| Formula | Symmetry | Case | observed | Method | Remark | Result |
|---|---|---|---|---|---|---|
| HfS4Sn | No. 156 | +0.75% [1-100]/[11-20] shear strain | - | GLLB-SC | doubtful | hole effective mass (harmonic mean over directions) 0.472 m_e |
| goethite (FeHO2) | No. 62 | uniaxially strained by +0.5% along [100] | FeHO2 (Pnma): ordered moment = 4.45 μB (for Fe, at 15 K, by neutron diffraction, on a powder) | PBE | - | hole effective mass (harmonic mean over directions) 1.450 m_e; maximum atom-resolved spin moment 3.402 μ_B; strain energy E_s 0.077 meV atom⁻¹; axial stress under uniaxial loading (tensile positive) 0.750 GPa |
| NbO4Sc | No. 65 | using the YNbO4 cell parameters | - | r2SCAN | - | hole effective mass (harmonic mean over directions) 2.417 m_e |
| SrYbMg4Sb4 | P2/m | - | - | PBEsol | 4f levels left out | hole effective mass (harmonic mean over directions) 0.194 m_e |
| BiO4Sb | No. 65 | - | - | PBE | - | hole effective mass (harmonic mean over directions) 0.708 m_e |
| Ba3O9Sn2Zr | No. 25 | using the Ba3ZrTi2O9 cell parameters | - | vdW-DF2 | doubtful | hole effective mass (harmonic mean over directions) 1.173 m_e |
| GeS2Sb2Te2 | - | sheet, isotropic in-plane strain of -0.8% | - | LDA | - | hole effective mass (harmonic mean over directions) 1.950 m_e |
| wurtzite MgO | No. 186 | - | - | PBE+D3(BJ) | - | hole effective mass (harmonic mean over directions) 1.016 m_e |